{"formula": "MgCd5HgTe7", "sg": "No. 1", "xc": "MS-PBEl", "computed widest gap near the Fermi level [eV]": 0.835, "computed gap between filled and empty levels [eV]": 0.835}
{"formula": "SrMgH4", "sg": "No. 36", "xc": "DFT-PBEsol", "computed widest gap near the Fermi level [eV]": 2.349, "computed gap between filled and empty levels [eV]": 2.349}
{"formula": "KCdN3O6", "sg": "No. 146", "case": "neutral nitrogen vacancy defect (VN), 33-atom host supercell", "xc": "DFT (LDA)", "remark": "doubtful", "computed widest gap near the Fermi level [eV]": 0.869}
{"formula": "Cu2SnCl6", "sg": "No. 146", "xc": "HSE06+D3(BJ)", "remark": "doubtful", "computed widest gap near the Fermi level [eV]": 2.408}
{"formula": "ordered Ge0.3125Si0.6875", "sg": "No. 8", "case": "lead incorporated on the silicon sublattice (PbSi) (site 11 of 11), substitution level 1/22", "xc": "TASK", "computed widest gap near the Fermi level [eV]": 0.839, "computed gap between filled and empty levels [eV]": 0.839}
{"formula": "In5GaSe4S2", "sg": "No. 156", "case": "chlorine incorporated on the sulfur sublattice (ClS) (site 2 of 2), substitution level 1/6", "xc": "DFT (LDA)", "computed widest gap near the Fermi level [eV]": 0.297, "computed gap between filled and empty levels [eV]": 0.000}
{"formula": "InGaZnO4", "sg": "R3m", "case": "Rh substituting for In, 1 in 4", "xc": "DD-r2SCANH", "computed widest gap near the Fermi level [eV]": 3.423, "computed gap between filled and empty levels [eV]": 3.423, "lab value": "undoped InGaZnO4 (R-3m): band gap 3.27 eV (powder, optical gap)"}
{"formula": "MgCd5Te6", "sg": "No. 3", "case": "zinc incorporated on the cadmium sublattice (ZnCd) (site 3 of 3), substitution level 1/10", "xc": "GW (G0W0@HSE06)", "computed widest gap near the Fermi level [eV]": 1.992, "computed gap between filled and empty levels [eV]": 1.992}
{"formula": "Cd5ZnS6", "sg": "R3", "case": "Cl substituting for S (site 4 of 4), 1 in 12", "xc": "DFT-HSE06", "computed widest gap near the Fermi level [eV]": 1.951, "computed gap between filled and empty levels [eV]": 0.000}
{"formula": "RuAsSe", "sg": "No. 14", "case": "bromine incorporated on the selenium sublattice (BrSe), substitution level 1/12", "xc": "DFT-HSE06", "computed widest gap near the Fermi level [eV]": 0.814, "computed gap between filled and empty levels [eV]": 0.814, "net spin moment of the cell [μB]": 1, "largest spin moment on one atom [μB]": 0.369}
{"formula": "Cu2ZnSnO4", "sg": "No. 12", "case": "neutral zinc antisite on the tin site (ZnSn), 32-atom host supercell", "xc": "DFT-PBEsol", "computed widest gap near the Fermi level [eV]": 0.748, "computed gap between filled and empty levels [eV]": 0.000}
{"formula": "Cs2TaOCl5", "sg": "No. 107", "case": "neutral cesium vacancy defect (VCs), 36-atom host supercell", "xc": "DFT-r2SCAN", "computed widest gap near the Fermi level [eV]": 3.237, "computed gap between filled and empty levels [eV]": 0.000}
{"formula": "ScInW2O8", "sg": "No. 164", "xc": "DFT-PBEsol", "computed widest gap near the Fermi level [eV]": 3.225, "computed gap between filled and empty levels [eV]": 3.225}
{"formula": "Ba2CaSnSe4", "sg": "No. 10", "case": "arsenic incorporated on the selenium sublattice (AsSe) (next to 3 Ba, 1 Ca and 2 Sn), substitution level 1/16", "xc": "DFT-HSE06", "computed widest gap near the Fermi level [eV]": 1.503, "computed gap between filled and empty levels [eV]": 0.220, "net spin moment of the cell [μB]": 1, "largest spin moment on one atom [μB]": 0.200}
{"formula": "CdHg6ZnSe8", "sg": "No. 111", "case": "neutral mercury antisite on the selenium site (HgSe) (next to 3 Hg and 1 Zn), 32-atom host supercell", "xc": "DFT-HSE06", "computed widest gap near the Fermi level [eV]": 0.258, "computed gap between filled and empty levels [eV]": 0.258}
{"formula": "ScAg2GaS4", "sg": "No. 82", "case": "neutral scandium vacancy defect (VSc), 32-atom host supercell", "xc": "optPBE-vdW", "computed widest gap near the Fermi level [eV]": 1.616, "computed gap between filled and empty levels [eV]": 0.000}
{"formula": "ordered Mg0.5Hg0.5Te", "sg": "No. 156", "case": "silver incorporated on the magnesium sublattice (AgMg), substitution level 1/9", "xc": "DFT-HSE06", "computed widest gap near the Fermi level [eV]": 0.913, "computed gap between filled and empty levels [eV]": 0.000}
{"formula": "KBiO2", "sg": "C2/c", "case": "Pb substituting for Bi, 1 in 8", "xc": "PBE0", "computed widest gap near the Fermi level [eV]": 1.670, "computed gap between filled and empty levels [eV]": 1.638, "net spin moment of the cell [μB]": 1, "largest spin moment on one atom [μB]": 0.178}
{"formula": "Sc2InGaN4", "sg": "No. 47", "case": "carbon incorporated on the nitrogen sublattice (CN) (next to 2 Ga and 4 Sc), substitution level 1/16", "xc": "r2SCAN+D3(BJ)", "computed widest gap near the Fermi level [eV]": 0.641, "computed gap between filled and empty levels [eV]": 0.000}
{"formula": "TlGe3SbTe5", "sg": "No. 8", "case": "selenium incorporated on the tellurium sublattice (SeTe) (site 3 of 5), substitution level 1/15", "xc": "DFT-HSE06", "computed widest gap near the Fermi level [eV]": 0.636, "computed gap between filled and empty levels [eV]": 0.636}
{"formula": "LaCuO2", "sg": "No. 194", "case": "nickel incorporated on the copper sublattice (NiCu), substitution level 1/8", "xc": "DFT-HSE06", "remark": "doubtful", "computed widest gap near the Fermi level [eV]": 1.962}
{"formula": "Ga6N2P3As", "sg": "P3m1", "xc": "r2SCAN50", "remark": "doubtful: the k-mesh, or the interpolation on it, may be too coarse", "computed widest gap near the Fermi level [eV]": 1.484, "computed gap between filled and empty levels [eV]": 1.484}
{"formula": "B3As2Sb", "sg": "No. 119", "case": "phosphorus incorporated on the arsenic sublattice (PAs), substitution level 1/10", "xc": "DFT-r2SCAN", "computed widest gap near the Fermi level [eV]": 0.956, "computed gap between filled and empty levels [eV]": 0.956}
{"formula": "SrCaZnP2", "sg": "No. 36", "xc": "DD-RSH-CAM", "computed widest gap near the Fermi level [eV]": 1.625, "computed gap between filled and empty levels [eV]": 1.625}
{"formula": "ZnIn2MnO6", "sg": "No. 146", "case": "silicon incorporated on the indium sublattice (SiIn) (site 1 of 2), substitution level 1/8", "xc": "DFT-HSE06", "computed widest gap near the Fermi level [eV]": 2.312, "computed gap between filled and empty levels [eV]": 0.000, "net spin moment of the cell [μB]": 13, "largest spin moment on one atom [μB]": 3.342}
{"formula": "beta-TaNO", "sg": "P21/c", "case": "Al substituting for Ta, 1 in 8", "xc": "evGW0@PBEsol", "computed widest gap near the Fermi level [eV]": 2.433, "computed gap between filled and empty levels [eV]": 2.433, "lab value": "undoped TaNO (P21/c): band gap 2.4 eV (powder, diffuse reflectance)"}
{"formula": "Pb7S2Te5", "sg": "P-1", "case": "Ge substituting for Pb (next to 3 S and 3 Te), 1 in 14", "xc": "DFT-PBEsol", "computed widest gap near the Fermi level [eV]": 0.493, "computed gap between filled and empty levels [eV]": 0.493}
{"formula": "Na2BiSbO4", "sg": "C2", "case": "N substituting for O (3-fold site), 1 in 16", "xc": "DFT-HSE06", "computed widest gap near the Fermi level [eV]": 1.361, "computed gap between filled and empty levels [eV]": 1.361, "net spin moment of the cell [μB]": 1, "largest spin moment on one atom [μB]": 0.324}
{"formula": "SrSnF6", "sg": "No. 149", "case": "antimony incorporated on the tin sublattice (SbSn), substitution level 1/6", "xc": "r2SCANh", "computed widest gap near the Fermi level [eV]": 4.731, "computed gap between filled and empty levels [eV]": 1.546, "net spin moment of the cell [μB]": 1, "largest spin moment on one atom [μB]": 0.244}
{"formula": "Li2PdTeO6", "sg": "No. 146", "case": "antimony incorporated on the tellurium sublattice (SbTe), substitution level 1/4", "xc": "DFT-HSE06", "computed widest gap near the Fermi level [eV]": 2.983, "computed gap between filled and empty levels [eV]": 0.232, "net spin moment of the cell [μB]": 1, "largest spin moment on one atom [μB]": 0.161}
{"formula": "Sr3Sn2O7", "sg": "No. 63", "case": "scandium incorporated on the strontium sublattice (ScSr) (5-fold site), substitution level 1/6", "xc": "DFT-HSE06", "computed widest gap near the Fermi level [eV]": 3.575, "computed gap between filled and empty levels [eV]": 0.000}
{"formula": "β-NaFeO2-type zinc germanium dinitride", "case": "tin incorporated on the germanium sublattice (SnGe), substitution level 1/8", "xc": "DFT-r2SCAN", "computed widest gap near the Fermi level [eV]": 1.994, "computed gap between filled and empty levels [eV]": 1.994, "lab value": "undoped ZnGeN2 (Pna21): band gap 3.3 eV (approximate value)"}